Calculated properties

Formula	Symmetry	System	expt.	Method	Remark	Calculated largest spacing between adjacent energy levels near the Fermi level [eV]	Calculated HOMO-LUMO gap [eV]
wurtzite MgTe	-	neutral Te-site vacancy, 36-atom supercell	undoped MgTe (β, wurtzite, P63mc): band gap 3.49 eV (direct)	HSE06@PBE	-	2.125	2.125
SnSi4C5	P3m1	neutral Si vacancy (site 3 of 4), 30-atom cell	-	PBE+D3	doubtful: the moment doesn't fit the electron count, so bands are partly filled on this k-mesh	0.297	0.000
Mo3WS4Se4	P3m1	-	-	PBE0@PBE	-	1.573	1.573
BN	-	C incorporated on the N sublattice in a sheet, 11.1% C substitution	-	GGA-PBEsol	-	3.281	0.382
SiO2	P1	neutral O-site vacancy (site 1 of 8), 24-atom supercell	undoped SiO2 (phase not stated): band gap 9.0 eV (indirect)	HSE06@PBE	-	6.175	6.175
Mo2S3Se	P3m1	Cl substituting for Se, 1 in 4	Mo2S3Se (alloy, P63/mmc): optical gap 1.79 eV (1 layer, photoluminescence)	rev-vdW-DF2	-	0.540	0.000
Ga2O3	P-1	-	Ga2O3 (β, monoclinic): band gap 4.6 eV (direct, approximate)	HSE06@PBE	-	3.656	3.656
CdZnBe2O4	Pm	-	-	PBE0@PBE	-	3.776	3.776